{"compound": "Cd7HgS2Se6", "space_group": "P3m1", "system": "neutral Hg-on-S antisite (next to 3 Cd and 1 Hg), 32-atom cell, from the pure elements", "method": "r²SCAN", "defect formation enthalpy ΔHf [eV]": 3.4}
{"compound": "TiCo6Si6", "space_group": "P-31m", "system": "Ga_Si center (site 1 of 3), 1 in 18", "method": "TM", "remark": "doubtful: it includes the strain energy of another functional's geometry", "energy of substitution [eV]": 1.0}
{"compound": "Al3AsSb2", "space_group": "I-4m2", "method": "r²SCAN", "unit-cell edge length a [Å]": 4.251, "lattice constant c [Å]": 18.03}
{"compound": "Ir2CoNiAl4", "space_group": "P4/mmm", "system": "O_i (q = 0) center, 32-atom cell", "method": "PBEsol+DMFT", "maximum PM-phase persistent d-shell moment [μB]": 0.589, "largest equal-time local magnetic moment of any d shell [μB]": 1.433}
{"compound": "MgLaAgIn", "space_group": "F-43m", "system": "(110) surface, 10.3 Å film", "method": "HSE03+SOC", "calculated band gap Eg [eV]": 0.0}
{"compound": "epsilon-InSe", "space_group": "P-6m2", "system": "Mo substituting for In (site 2 of 2), 1 in 16", "method": "r²SCAN+rVV10", "remark": "doubtful", "total spin moment ms of the cell [μB]": 3, "largest on-site spin moment [μB]": 2.071}
{"compound": "K2PdF3Cl", "space_group": "Amm2", "system": "Cu_Pd center, 1 in 4", "method": "GGA-PBEsol", "energy of substitution [eV]": -0.5}
{"compound": "Ta2RuCo2Ni3", "space_group": "Amm2", "method": "r²SCAN+rVV10", "magnetic moment per atom [μ_B/atom]": 0.2}
{"compound": "ZrNi5B2(100) surface", "space_group": "Immm", "system": "6.7 Å film", "method": "LDA", "DOS near EF (about ±0.2 eV) [states/eV per atom]": 0.577}
{"compound": "Ag(311) surface", "system": "8.6 Å film", "method": "GGA-PBEsol", "work function Φ [eV]": 4.3, "expt.": "Ag (Fm-3m): work function 4.3 eV (approximate)"}
{"compound": "VMo2NbSe8", "space_group": "P-6m2", "method": "r²SCAN+D3(BJ)", "unit-cell edge length a [Å]": 3.354, "lattice constant c [Å]": 25.61}
{"compound": "Ta5Ga3", "space_group": "I4/mcm", "method": "PET-OMat-S (machine-learned potential)", "formation energy from the elements [eV atom⁻¹]": -0.3, "expt.": "formation enthalpy -0.2933 eV/atom (powder, direct synthesis calorimetry at 1373 K)"}
{"compound": "Ti5Au2Al(100) surface", "space_group": "I4/mmm", "system": "8.0 Å film", "method": "HSEsol", "calculated band gap Eg [eV]": 0.0}
{"compound": "BaCaZn(110) surface", "space_group": "P4/nmm", "system": "5.4 Å film", "method": "r²SCAN+SOC", "work function Φ [eV]": 2.6}
{"compound": "BaYZn2Ge2(11-20) surface", "space_group": "P-3m1", "system": "8.5 Å film", "method": "r²SCAN", "work function Φ [eV]": 3.3}
{"compound": "YHfPt4Ga2", "space_group": "P-6m2", "method": "GGA-PBEsol", "remark": "without LO-TO splitting", "maximum zone-center phonon frequency (no LO-TO splitting) [1/cm]": 215}
{"compound": "Pd2GaS3", "space_group": "Cm", "method": "rSCAN", "DOS near EF (about ±0.4 eV) [states/eV per atom]": 0.300}
{"compound": "AuAl", "space_group": "P4/nmm", "method": "PET-OMAD-S (machine-learned potential)", "V/N [Å3/atom]": 16}
{"compound": "FeB", "space_group": "Pnma", "method": "PBEsol+DMFT", "maximum PM-phase persistent d-shell moment [μB]": 0.806, "largest equal-time local magnetic moment of any d shell [μB]": 1.845, "ratio of the quasiparticle effective mass to the band mass": 2.199}
{"compound": "Sc4As3Se", "space_group": "Pm-3m", "method": "r²SCAN", "DOS near EF (about ±0.4 eV) [states/eV per atom]": 0.251}
{"compound": "stibnite (Sb2S3)", "system": "Cu_Sb center (5-fold site), 1 in 16", "method": "PBEsol+SOC", "total spin moment ms of the cell [μB]": 1.909, "largest on-site spin moment [μB]": 0.441, "largest single-atom μ_orb (magnitude) [μB]": 0.031}
{"compound": "YRh2Zn2(101) surface", "space_group": "P4/mbm", "system": "11.2 Å film", "method": "HISS", "work function Φ [eV]": 3.3}
{"compound": "Hg3SeTe2", "space_group": "P3m1", "system": "Hg_Se (q = 0) center (site 2 of 2), 36-atom cell", "method": "r²SCAN", "remark": "doubtful", "total spin moment ms of the cell [μB]": 0.222, "largest on-site spin moment [μB]": 0.026}
{"compound": "VRh6Ga", "space_group": "P4/mmm", "system": "Ni_Rh center (next to 8 Rh and 4 V), 1 in 24", "method": "HSE06", "DOS near EF (about ±0.4 eV) [states/eV per atom]": 0.490}
{"compound": "LaOAt", "system": "sheet", "method": "HSE06", "conduction band minimum below the vacuum level [eV]": 2.2}
{"compound": "CaPtGa5", "space_group": "P4/mmm", "system": "Zn_Ga center (12-fold site), 1 in 20", "method": "r²SCAN+SOC", "energy of substitution [eV]": 0.2}
{"compound": "In4Ga4P3As5", "space_group": "P3m1", "system": "Al_Ga center (site 3 of 4), 1 in 12", "method": "r²SCAN0", "calculated largest spacing between adjacent energy levels near the Fermi level [eV]": 1.548, "calculated electronic gap between occupied and empty levels [eV]": 1.548}
{"compound": "MgSnGe2O6", "space_group": "R3", "system": "sheet, 1 layer", "method": "vdW-DF2", "calculated band gap Eg [eV]": 3.0}
{"compound": "L12 FePt3", "system": "Zr_Fe center, 1 in 8", "method": "TM", "remark": "not the ground state", "DOS near EF (about ±0.4 eV) [states/eV per atom]": 0.935, "spin polarisation near the Fermi level [%]": -32.73, "total spin moment ms of the cell [μB]": 31.86, "largest on-site spin moment [μB]": 3.369}
{"compound": "Sc5Co4Sn", "space_group": "P4/mmm", "system": "(110) surface, 6.5 Å film", "method": "GGA-PBEsol", "avg. NN distance rNN [Å]": 2.642, "height difference between the highest and lowest nuclei in the film [Å]": 4.754, "min. internuclear distance [Å]": 2.480}
{"compound": "Mo4S2Se3Te3", "space_group": "P1", "system": "Sb_Te center (site 2 of 3), 1 in 6", "method": "HSE06+D3(BJ)", "calculated largest spacing between adjacent energy levels near the Fermi level [eV]": 0.551, "calculated electronic gap between occupied and empty levels [eV]": 0.000}
{"compound": "CdZnGe2O6(001) surface", "space_group": "C2/c", "system": "10.6 Å film", "method": "BEEF-vdW", "remark": "doubtful: it includes the strain energy of another functional's geometry", "γ_surf [J/m²]": 0.9}